Simulation summary

LDA predicts that the (010) face of Sr3InAlSi2 (No. 44) (4.8 Å slab) (remark: doubtful: it includes the strain energy of another functional's geometry) has a surface energy per unit area of 0.95 J/m2.
When BaCrO4 (Pnma) is measured, the volume is 15.38 Å³/atom (diffraction). HSE predicts that BaCrO4 (Cmcm) has a volume of 18.1 Å3/atom.
r²SCAN predicts that the (010) face of MoPd2Si3 (No. 26) (18.3 Å slab) has a work function φ of 4.12 eV.
GGA-PBEsol predicts that the (101) surface of NbPd (P4/mmm) (13.8 Å film) has a N(E) within ~0.2 eV of E_F of 0.915 states/eV per atom.
TM gives a neutral B interstitial in LaY2InO (P4/mmm) (30-atom cell) a N(E) within ~0.4 eV of E_F of 0.611 states/eV per atom.
B3LYP gives P on the O site (3-fold site) in La2PbSnO6 (No. 146) (1 of 24 replaced) a theoretical width of the largest electronic gap close to E_F of 2.100 eV, a theoretical E_LUMO − E_HOMO of 1.731 eV, a net magnetic moment of the simulation cell (spin only) of 1 μB and a largest atomic spin magnetic moment of 0.250 μB.
MACE-MPA-0 (machine-learned potential) predicts that Si2SO3 (No. 5) has a bulk modulus of 35 GPa.
GGA-PBEsol predicts that a (0001) surface slab of Ta2Nb5 (roughly 13 Å in thickness, a {111} face of the cubic parent, outermost tantalum substituted with vanadium) has a work function φ of 4.04 eV.